Calculated properties

Within DFT (PBE), ZnNi₂La (#194) (+1.5% (101̄0) biaxial strain) is found to have an average DOS within approximately ±0.4 eV of the Fermi level of 0.680 states/eV per atom, a strain-induced change in total energy of 3.214 meV atom⁻¹ and a mean in-plane stress σ_∥ (positive = tensile) of 2.158 GPa.
Within DFT (r2SCAN), MoN (P63/mmc) is found to have a mean atomic volume of 10 A^3/atom. As measured, MoN (P63mc) has a volume of 10.01 Å³/atom (diffraction).
Within PET-OMAD-S (machine-learned potential), Hf₂CP (#166) is found to have an E_form of -1.2 eV/atom.
Within DFT (PBE), Ga7P5As2 (R3m) (+3% biaxial strain in the (10-10) plane) is found to have a lattice parameter c of 69.59 Å, a density of 4.159 g/cm^3, an average nearest-neighbor distance of 2.420 Å, a shortest P–neighbor distance in the first coordination shell of 2.410 Å, a longest P bond length in the first coordination shell of 2.445 Å and an ε_⊥ (normal to the (101̄0) plane) of -1.485 %.